Computed values

At the Stillinger-Weber (force field) level, ordered Hg₀.₅Zn₀.₅Te (P6₃mc, no. 186) (remark: without LO-TO splitting) shows a top zone-centre optical mode of 266 cm⁻¹.

According to HSE, Ga₃Au₄Zr₂ (C2/m, no. 12) has a theoretical Eg of 0.00 eV.

According to PET-MAD-S 1.6 (machine-learned potential), Cs₂N₂F (C2/m, no. 12) has a lowest ω_opt(Γ) (< 0 if imaginary) of 52.77 cm⁻¹.

According to GGA-PBEsol, HoLiO₂ (R3̄m, no. 166) has a Hill shear modulus of 41.39 GPa, a modulus of elasticity (Hill average) of 107.6 GPa, a C11 of 234.5 GPa, a C12 of 73.14 GPa, a C13 of 35.46 GPa and a C33 of 113.2 GPa.

At the GGA-PBEsol level, NbTaCN (C2/m, no. 12) shows an E_f of -0.95 eV/atom.

At the HSE level, Sc₅SeO₄ (R3̄m, no. 166) shows an electronic DOS in a window of about ±0.2 eV centered on the Fermi energy of 0.392 states/eV per atom.

According to r²SCAN, CaSrBa₂S₄ (Cmmm, no. 65) has a theoretical Eg of 2.64 eV.

At the MACE-MPA-0 (machine-learned potential) level, Bi₂SrBaO₆ (Cm, no. 8) shows an average volume per atom of 16.7 Å³ per atom.

According to PET-OMat-S (machine-learned potential), In₈CuBiNi₂ (P422, no. 89) has an average volume per atom of 22.4 Å³ per atom.

According to r²SCAN, LiBGeS₄ (C2, no. 5) has a density of 2.449 g cm⁻³, a mean distance to the closest neighbouring atom of 2.049 Å, an a-axis lattice constant of 7.824 Å, a b of 26.38 Å, a c-axis length of 5.764 Å and an angle β between the conventional lattice vectors a and c of 131.6 degrees.

At the HSEsol level, Ni₂Sc₂Ge₃ (Cmcm, no. 63) (under biaxial strain of -1.5% in the (001) plane) shows an electronic DOS in a window of about ±0.4 eV centered on the Fermi energy of 0.333 states/eV per atom.

According to HSE06+BSE, Mo₂ZrO₈ (P3̄m1, no. 164) (+2% strain along the [11̄00] axis, no transverse cell relaxation) has a binding energy Eb of the lowest-energy direct exciton of 1.275 eV, an EX (lowest bright state) of 3.631 eV and a n at 589 nm including e–h interaction of 2.092.

At the HSE06+D3(BJ) level, C6Al2Cl10N2S4 (P-1) (at 1 GPa) shows an average volume per atom of 20.3 Å³ per atom. In experiments on C6Al2Cl10N2S4 (P-1) at ambient pressure, the volume is 22.63 Å³/atom (293 K, diffraction).

According to MS-B86bl, In₂BaO₄ (P2₁/m, no. 11) has an effective mass of electrons of 0.34 m_e.

According to HSE, chalcopyrite AgGaSe2 (I-42d) (+1.12% shear strain between [001] and [110]) has a theoretical Eg of 1.45 eV. Measurements on unstrained AgGaSe2 (I-42d) find a band gap of 1.83 eV.

According to GGA-PBEsol, Co (Fm-3m) (-3% uniaxial strain along [001]) has a density of 9.432 g cm⁻³, a mean distance to the closest neighbouring atom of 2.432 Å, a minimum first-shell distance around Co of 2.432 Å, a distance from cobalt to the furthest atom in its first coordination sphere of 2.483 Å and an average Poisson strain of 1.187 %. Measurements on unstrained Co (fcc, Fm-3m) find a density of 8.8 g/cm³ (298 K).

At the B1WC level, Be₂Cd₂SeTe₃ (P3m1, no. 156) shows an average volume per atom of 26.2 Å³ per atom.

At the GGA-PBEsol level, Sc3Pd2In4 (P-6) shows a C33 of 116.8 GPa, a C44 of 67.95 GPa, a Hill-averaged Poisson ratio of 0.270, an aggregate compressional wave velocity VP of 4.679 km/s, a transverse elastic wave velocity in the polycrystal of 2.626 km/s and an elastic-constant Debye temperature TD of 321.2 K.

According to r²SCAN, TaTiAl10 (R-3) (-1.5% biaxial strain in the (11-20) plane, other dimensions held) has a mean distance to the closest neighbouring atom of 2.705 Å, a minimum first-shell distance around Ta of 2.729 Å and a distance from tantalum to the furthest atom in its first coordination sphere of 2.871 Å.

At the MS2 level, ordered PbS₀.₂Te₀.₈ (R3̄m, no. 166) (under biaxial strain of +2.25% in the (112̄0) plane) shows a harmonic mean of the directional hole effective masses of 0.119 m_e, a strain energy Es of 8.421 meV per atom and a half-trace of the in-plane stress tensor (compression negative) of 1.818 GPa.

At the evGW@r2SCAN level, Ag₂CaS₂ (P3̄m1, no. 164) (at p = 5 GPa) shows a theoretical direct gap Eg,dir of 2.217 eV and a median photon energy hν for optical transitions of 6.825 eV.

At the PBEsol+U level, ScAgSe₂ (P3m1, no. 156) shows an effective mass of electrons of 0.77 m_e.

At the rev-vdW-DF2 level, MoV₂Se₆ (P6̄m2, no. 187) shows an average volume per atom of 20.8 Å³ per atom.

According to r²SCAN, Cu₂AuNi₃ (P6/mmm, no. 191) has an average volume per atom of 13.9 Å³ per atom.